Calculated properties

When Mo2B (I4/mcm) is measured, the volume is 12.15 Å³/atom (diffraction). When tetragonal Mo2B (I4/mcm) is calculated with DFT-r2SCAN, the volume is 12.1 Å³ per atom. When (HF)3(NF3) (R3) is calculated with r²SCAN+rVV10, the calculated band gap is 7.73 eV. When Rb2MoO3(SeO3) (Pnma) is calculated with DFT-r2SCAN, the energy of formation is -1.85 eV per atom. When LuIn3 (Pm-3m) is calculated with DFT-r2SCAN, the phonon-limited resistivity at 300 K along the best direction in r2SCAN is 12.09 μΩ cm, the ratio of the highest to the lowest resistivity by direction in r2SCAN is 1, the phonon-limited resistivity at 77 K by Ziman's formula in r2SCAN is 2.52 μΩ cm, the rise of the phonon-limited resistivity with temperature at 300 K in r2SCAN is 0.34 % per K, the Drude lifetime of the electrons at 300 K in r2SCAN is 8.8 fs and the plasma energy in r2SCAN is 6.77 eV. We ran DFT-r2SCAN on Sr2ScAsS2 (I4/mmm) and found that its volume is 25.0 Å³ per atom. We ran a calculation of effective masses (r²SCAN on HSE06's structure, without spin-orbit coupling) on SrCdHfSnO6 (R3) and found that its mean hole mass is 4.02 mₑ, its density-of-states mass of the electrons is 0.35 mₑ, its electron mass in the lightest direction is 0.34 mₑ, its electron mass in the heaviest direction is 0.39 mₑ, its electrons' distance to the next band at their edge is 2.91 eV and its density-of-states mass of the holes is 6.65 mₑ. As measured, Sb2O3 (Fd-3m) has a volume of 17.17 Å³/atom (diffraction). We ran r²SCAN+rVV10 on Sb2O3 (P-3c1) and found that its volume is 22.0 Å³ per atom. Measurements on Ca3Ti2O7 (Cmc21) find a formation enthalpy of -3999.1 kJ/mol (298 K). When Ruddlesden-Popper Ca3Ti2O7 is calculated with DFT-r2SCAN, the energy of formation is -3.40 eV per atom. We ran Boltzmann equation in r²SCAN+U on Mn2F5 (P-1) (temperature: 300) and found that its ratio of the best direction's lattice thermal conductivity to the worst's at 300 K by the Boltzmann equation in r2SCAN+U is 2.67, its mean width of the phonons, as a share of their frequency, at 300 K by the Boltzmann equation in r2SCAN+U is 7.6 % and its share of the lattice thermal conductivity that is tunnelling between modes at 300 K by the Boltzmann equation in r2SCAN+U is 37 %. When CsClF2 (R-3m) is calculated with DFT-HSE06, the volume is 23.2 Å³ per atom. Measurements on InSe (phase not stated) find a band gap of 1.3 eV (298 K, direct, bulk). When monoclinic InSe is calculated with DFT-HSE06, the calculated band gap is 1.58 eV. We ran DFT-HSE06 on RbPbBr3 (R-3) and found that its calculated band gap is 4.20 eV. We ran a calculation of effective masses (r²SCAN on HSE06's structure, without spin-orbit coupling) on Ba2BiNbO6 (R-3) and found that its mean hole mass in r2SCAN is 0.43 mₑ, its density-of-states mass of the electrons is 1.36 mₑ, its electron mass in the lightest direction is 0.60 mₑ, its electron mass in the heaviest direction is 0.63 mₑ, its electrons' distance to the next band at their edge is 0.37 eV and its density-of-states mass of the holes is 0.71 mₑ. As measured, HBO2 (phase not stated) has a formation enthalpy of -794.25 kJ/mol (298.15 K). We ran DFT-PBEsol on HBO2 (P21) and found that its energy of formation is -1.94 eV per atom. We ran r²SCAN, Reuss's bound at 300 K on half-Heusler YNiSb and found that its Reuss bulk modulus at 300 K by r2SCAN is 94 GPa. We ran vdW-DF-cx on TiTa2S6 (P-31m) and found that its net moment is 0.00 μB per atom.